Simulation summary

Calculations on ThCr2Si2-type BaPd2As2 with DFT (PBE) yield a N(E) within ~0.2 eV of E_F of 0.431 states/eV per atom.
With LAK, we obtain for NdFeO3 in Pm-3m (remark: not the ground state) a N(E) within ~0.2 eV of E_F of 1.345 states/eV per atom, a spin polarisation in the vicinity of the Fermi level of 78.39 % and a largest on-site spin moment of 3.672 μ_B. When NdFeO3 (Pnma) is measured, the ordered moment is 4.57 μB (for Fe, 43 K, neutron powder diffraction).
Calculations on 2H-Au (-0.8% biaxial strain in the (11-20) plane) with PBEsol+SOC yield a N(E) within ~0.2 eV of E_F of 0.343 states/eV per atom and an avg. Fermi velocity v_F of 11.10 10⁵ m/s.
Calculations on HfNbCN in R3m (-1.5% uniaxial strain along [1-100]) with TPSS yield a N(E) within ~0.2 eV of E_F of 0.328 states/eV per atom and an avg. Fermi velocity v_F of 6.729 10⁵ m/s.
With r²SCAN+rVV10, we obtain for Al2B2N3Sb in Pmm2 a N(E) within ~0.2 eV of E_F of 0.105 states/eV per atom.
With DFT (PBEsol), we obtain for In in I4/mmm a N(E) within ~0.2 eV of E_F of 0.429 states/eV per atom and an avg. Fermi velocity v_F of 15.35 10⁵ m/s.
With r2SCAN meta-GGA, we obtain for ordered NiSi0.25Ge0.75 in Cm (-0.8% uniaxial strain along [100]) a N(E) within ~0.2 eV of E_F of 0.344 states/eV per atom.
Calculations on RuNiGeSi in Pm with DFT (PBEsol) (remark: doubtful) yield a N(E) within ~0.2 eV of E_F of 0.250 states/eV per atom.
Calculations on AgCu2Sn in Amm2 (-1% biaxial strain in the (100) plane) with DFT-LDA yield a N(E) within ~0.2 eV of E_F of 0.258 states/eV per atom.
With r2SCAN meta-GGA, we obtain for fluorite-type CoSi2 in Fm-3m a N(E) within ~0.2 eV of E_F of 0.319 states/eV per atom and an avg. Fermi velocity v_F of 7.968 10⁵ m/s.
Calculations on CoNiSi2 in Pmc21 with DFT (PBE) yield a N(E) within ~0.2 eV of E_F of 0.344 states/eV per atom.
With DFT-LDA, we obtain for L12 Co3Pt (at 5 GPa) a N(E) within ~0.2 eV of E_F of 1.283 states/eV per atom, an avg. Fermi velocity v_F of 3.229 10⁵ m/s, a spin polarisation in the vicinity of the Fermi level of -51.11 % and a largest on-site spin moment of 1.639 μ_B.